First-principles data

SrYAgS3 [C2/m]; DFT-r2SCAN; theoretical Eg: 1.2 eV
Cs2(NO3)F [Cm]; DFT-r2SCAN; density ρ: 3.70 g/cm^3; energy relative to competing phases: 45 meV atom⁻¹; atomisation energy per atom: 3.76 eV atom⁻¹
LiUSiO5 [Cc]; DFT-r2SCAN; net magnetic moment μ: 0.0 μB/atom
Ba2AlNbO6 [P-3m1], temperature: 600, bands: hse06, doping: 21; Boltzmann transport with scattering in proportion to the density of states (r2SCAN's bands fitted to HSE06's, with spin-orbit coupling); Seebeck coefficient at 600 K and an electron concentration of 10²¹ cm⁻³ with a scattering rate proportional to the density of states: 1 μV K⁻¹; thermoelectric power for 10²¹ holes/cm³ at 600 K assuming a relaxation time inversely proportional to the density of states: 79 μV K⁻¹
half-Heusler HfPtSn; r2SCAN+rVV10; density ρ: 12.93 g/cm^3; energy relative to competing phases: -221 meV atom⁻¹; atomisation energy per atom: 6.51 eV atom⁻¹
LiGeBr3 [R-3]; DFT-HSE06; theoretical direct band gap: 3.82 eV
filled skutterudite BaPt4Ge12; a learned potential, quasi-harmonic to first order, on a structure that the potential relaxed and DFT didn't; average linear thermal expansion coefficient at room temperature (machine-learning potential): 9.5 ppm/K; mean linear thermal expansion coefficient from 300 to 1000 K predicted by a machine-learning potential: 9.9 ppm/K; Grüneisen parameter γ at room temperature (MLIP): 1.57; thermal pressure coefficient at room temperature from a machine-learning potential: 3.25 MPa/K; αa(300 K) from a machine-learned interatomic potential: 9.5 ppm/K; MLIP-predicted axial thermal expansion coefficient αb at room temperature: 9.5 ppm/K
CaPt2P2 [I4/mmm]; DFT-r2SCAN; net magnetic moment μ: 0.0 μB/atom
ordered Cs0.75Rb0.25O [C2]; DFT-r2SCAN; ε∞ (r2SCAN): 2.98
NaHoIn6 [P4/mmm]; DFT-PBEsol; average linear CTE at room temperature from full quasi-harmonic PBEsol calculations: 30.9 ppm/K; PBEsol share of the thermal expansion from γ > 0 modes offset by γ < 0 modes at room temperature: 0.0 %; adiabatic compression heating coefficient at room temperature calculated with PBEsol: 13.1 K/GPa
LiBeAs [P4/nmm]; DFT-r2SCAN; density ρ: 3.49 g/cm^3; energy relative to competing phases: -121 meV atom⁻¹; atomisation energy per atom: 3.33 eV atom⁻¹ [measured: density = 3.41 g/cm³ (ZrSiS type, single crystal)]
YbCuSb [P63/mmc]; BEEF-vdW; average volume per atom: 23 Å³/atom
BiThO3(IO3) [Pc]; r2SCAN+D4; total (electronic + ionic) dielectric constant: 22
Pt2TeI2 [I-4m2], temperature: 300, doping: 19; scattering in proportion to the density of states in r2SCAN with spin-orbit coupling; thermopower at n = 10¹⁹ cm⁻³ and T = 300 K with a scattering rate proportional to the density of states: -188 μV K⁻¹; p-type Seebeck coefficient S (10¹⁹ cm⁻³, 300 K, DOS-proportional scattering): 422 μV K⁻¹
Pb3SI3Br [P21/m]; HSE06+D3; theoretical direct band gap: 2.67 eV; density ρ: 6.95 g/cm^3; energy relative to competing phases: -4 meV atom⁻¹
CsHBr2 [I4/mcm]; PBE0; theoretical Eg: 6.4 eV
Mo2Zn9Al3 [P-3m1]; DFT-r2SCAN; net magnetic moment μ: 0.0 μB/atom
RaBeO2 [Cmce]; DFT-r2SCAN; theoretical Eg: 4.6 eV
alpha-BaTi(PO4)2; DFT-r2SCAN; average volume per atom: 14 Å³/atom
BaTaNbO6 [P63]; DFT-PBEsol; theoretical direct band gap: 3.92 eV
NaNb3O4 [P-4m2]; DFT-r2SCAN (remark: the magnetic order is undecided); net magnetic moment μ: 0.0 μB/atom
Rb3Al4SbBr12 [I23]; r2SCAN+rVV10; average volume per atom: 33 Å³/atom
chalcopyrite ZnSnP2 [I-42d]; DFT-HSE06; theoretical direct band gap: 1.68 eV; theoretical band gap in the presence of spin-orbit coupling: 1.65 eV [measured: band gap = 1.68 eV, band gap = 1.66 eV (298 K, direct)]
LiSr2Mg3 [P63/mmc]; DFT-r2SCAN; net magnetic moment μ: 0.0 μB/atom